Calculations on ZnInPO in Pmc2_1 with HSE06 (remark: doubtful) yield a theoretical minimum direct band gap of 0.493 eV.
Calculations on PtNi in Pmmn with PBEsol+SOC yield a net magnetic moment μ of 0.48 μB per atom. Experimentally, PtNi (disordered, Fm-3m) has a saturation moment per atom of 0.25 μB (disordered, vibrating sample magnetometer).
Calculations on InAl6BN8 in P3m1 with PBEsol yield a min. optical phonon freq. at Γ (imag. as negative) of 62.75 cm-1, an average electronic part of the relative permittivity of 5.137 and a long-wavelength refractive index n∞ averaged over polarisation directions of 2.267.
Calculations on WOBr2I2 in P-1 with LDA yield a theoretical E_gap of 0.00 eV.
With PBEsol, we obtain for Mg6O5Se in C2/m a volume of 11.2 Å3/atom.
With SCAN+rVV10, we obtain for NpFe2Si2 in I4/mmm (biaxial ε∥ = +1.5%, (001) plane) a DOS within ~0.2 eV of EF of 0.652 states/eV per atom, a spin polarisation in the vicinity of the Fermi level of 39.67 % and a largest local spin magnetic moment μ_spin of 3.110 μB.
Calculations on Mg2TiO4 (magnesium orthotitanate) in I-42d with SevenNet-l3i5 (machine-learned potential) yield a formation enthalpy of -2.84 eV atom⁻¹. As measured, Mg2TiO4 (Fd-3m) has a formation enthalpy of -2164 kJ/mol, or -3.2046 eV/atom (298 K).
With HSE06, we obtain for Pd2SeS3 in P21 (-1.6% biaxial strain in the (001) plane) a theoretical minimum direct band gap of 1.794 eV.
With PBEsol, we obtain for Au3NO3Se in R3c (remark: doubtful) an a-axis lattice constant of 8.303 Å and an average distance from the Au site to its 2 nearest neighbors of 2.029 Å.
With HSE06, we obtain for MgCu2HfTe4 in I-42m a theoretical E_gap of 1.86 eV.
With PBEsol, we obtain for CaIn2SiO6 in Cc (-3.6% biaxial strain in the (001) plane) a volume of 12.4 Å3/atom.
With EAM (force field), we obtain for Ag9Au in P4/m (remark: without LO-TO splitting) a top zone-centre optical mode of 172 cm-1.
With LDA, we obtain for Cu6Sn2BiSb in P-6m2 (remark: doubtful: the k-mesh, or the interpolation on it, may be too coarse) a DOS within ~0.2 eV of EF of 0.321 states/eV per atom.
Calculations on Pr2Co3Ga9 in Cmcm with PBE yield a volume of 16.7 Å3/atom.
Calculations on HHgOF in Pmn21 with PBEsol yield a volume of 12.4 Å3/atom. In the lab, HHgOF (P212121) shows a volume of 12.59 Å³/atom (diffraction).
Calculations on Al2SnSe in I-42d with WC yield a theoretical E_gap of 0.84 eV.
Calculations on ordered Cd0.5Hg0.5Se0.25Te0.75 in Amm2 with r2SCAN yield a spectral reflectance at 589 nm of 34.35 %, a 589 nm refractive index of 3.456, an extinction coefficient k at 589 nm of 1.096, a 193 nm refractive index of 1.851 and an extinction coefficient k at 193 nm of 2.118.
Calculations on ZnAlAsSe in R3m with PBEsol yield a directionally averaged hole effective mass (harmonic mean) of 0.236 m0.
Calculations on Sc2C3N6 in R-3c (external pressure of 2.5 GPa) with PBEsol yield an electron band mass of 1.57 m0.
Calculations on WNb4 in C2/m (on the lattice of WMo4) with r2SCAN yield a ⟨dNN⟩ of 2.713 Å and an average distance from the Nb site to its 8 nearest neighbors of 2.737 Å.
Calculations on MnAlGe in Pmmn (spins 90° spiral) with r2SCAN yield a net magnetic moment μ of 0.00 μB per atom. Experimentally, MnAlGe (Cu2Sb type, P4/nmm) has a saturation moment per atom of 0.567 μB.
Calculations on Sr3NbN3 in Cmcm with PBEsol (remark: doubtful) yield an average electronic part of the relative permittivity of 7.802 and a long-wavelength refractive index n∞ averaged over polarisation directions of 2.793.
With HSE12s, we obtain for NbTa5Mo6 in Immm (external pressure of 3 GPa) a DOS within ~0.4 eV of EF of 0.656 states/eV per atom.
Calculations on CuNi2In in I-4m2 with SevenNet-l3i5 (machine-learned potential) yield a shear modulus (VRH average) of 41.05 GPa, a VRH Young's modulus of 111.8 GPa, a stiffness matrix element C11 of 168.2 GPa, a stiffness matrix element C12 of 129.0 GPa, a stiffness matrix element C13 of 117.1 GPa and a stiffness matrix element C33 of 158.4 GPa.
With MVS, we obtain for In2H2FBr3 in P3m1 a directionally averaged hole effective mass (harmonic mean) of 2.128 m0.
Calculations on HfNi2Si2 in I4/mmm (-0.75% uniaxial strain parallel to [100]) with vdW-DF2 yield a volume of 14.4 Å3/atom.
With EAM (force field), we obtain for Ta5Mo in P-3m1 (remark: without LO-TO splitting) a top zone-centre optical mode of 190 cm-1.
Calculations on CsScZnF6 in P312 with PBEsol yield a stiffness matrix element C33 of 34.25 GPa, a stiffness matrix element C44 of 12.25 GPa, a Poisson's ratio (Voigt–Reuss–Hill average) of 0.325, a longitudinal wave velocity of the polycrystalline aggregate of 3.731 km/s, a polycrystalline shear wave velocity of 1.899 km/s and a Debye characteristic temperature from elastic data of 239.8 K.
Calculations on Pb5GeSe3S3 in P4/mmm with r2SCAN yield an electron band mass of 0.18 m0.
Calculations on LuScCu2O2Se2 in P4mm (-4.5% uniaxial strain along [110]) with mBJ yield a median optical transition energy of 6.045 eV.
Calculations on C14H14N4O6 in P-1 with HSE06+D3(BJ) yield a theoretical E_gap of 3.45 eV.
With MACE-MPA-0 (machine-learned potential), we obtain for MgCrMoO6 in Cm a min. optical phonon freq. at Γ (imag. as negative) of 70.17 cm-1.